Computed values

## TiVS4 (P2/m, no. 10), two-dimensional structure, thickness 1 layer
LDA results
density of states N(E) averaged over approximately EF ± 0.2 eV: 0.599 states/eV per atom

## Ru2Co3Si5 (P4/mmm, no. 123), point defect Co_Si (q = 0) (site 3 of 3), 40-atom supercell, referenced to the pure elements
r2SCAN results
remark: doubtful: it includes the strain energy of another functional's geometry
formation enthalpy: -0.41 eV

## GaAs, (110)-oriented surface, 22.0 Å thick film
SCAN results
calculated direct band gap: 0.986 eV
lab value: bulk GaAs (zincblende, F-43m): band gap = 1.42 eV (300 K, spectroscopic ellipsometry)

## ZrTiSi2 (Pmn21)
SevenNet-l3i5 (machine-learned potential) results
remark: without LO-TO splitting
highest-frequency Γ mode without LO–TO splitting: 412 1/cm

## ordered Ta0.5Nb0.5Al3 (C2/m, no. 12)
PBE results
unit-cell parameter a: 9.428 Å
b: 3.856 Å
lattice constant c: 7.713 Å
mass density: 5.655 g/cm^3
mean NN distance: 2.725 Å
β angle of the conventional unit cell: 114.1 deg

## GeSiO4 (P21)
HSE06@PBE results
calculated energy gap: 6.46 eV

## GeSi2O6 (C2), neutral Si vacancy, 36-atom cell
PBEsol results
total spin moment per cell: 4 Bohr magnetons
maximum spin magnetic moment on a single atom: 0.977 Bohr magnetons

## NaCl-type SrS, (110)-oriented surface, 12.8 Å thick film
LDA results
E_vac − E_CBM: 1.91 eV

## GaNbO4 (C2/m, no. 12), (100)-oriented surface, 11.9 Å thick film
HSE06@PBE results
ionization potential: 8.93 eV

## ZrGeSi (F222)
LDA results
formation energy from the elements: -0.61 eV per atom

## ZrTi2N3 (P-3m1, no. 164), point defect V_Ti (q = 0), 24-atom simulation cell
r2SCAN results
density of states N(E) averaged over approximately EF ± 0.4 eV: 0.341 states/eV per atom

## rocksalt InAs, (001)-oriented surface, 16.9 Å thick film
PBE+D3(BJ) results
density of states N(E) averaged over approximately EF ± 0.2 eV: 0.585 states/eV per atom

## InH2F (P4/mmm), O substituting for F, 1 in 8
PBEsol results
ΔE_sub: 2.82 eV

## LaFeSi (P4/nmm, no. 129), (100)-oriented surface, 16.2 Å thick film
PBEsol results
remark: doubtful
mean NN distance: 2.475 Å
slab thickness between the outermost nuclei: 14.71 Å
minimum distance between any two atoms: 2.251 Å

## TiIrO4 (P2_1/c, no. 14), (010)-oriented surface, 4.6 Å thick film
SevenNet-l3i5 (machine-learned potential) results
surface formation energy: 1.14 J m-2

## GeSi9 (Cm), Ga substituting for Si (site 1 of 5), 1 in 27
r2SCAN results
remark: doubtful: the k-points may have missed a band edge, or a crossing of bands
calculated largest spacing between adjacent energy levels near the Fermi level: 0.691 eV
calculated highest occupied to lowest unoccupied eigenvalue gap: 0.000 eV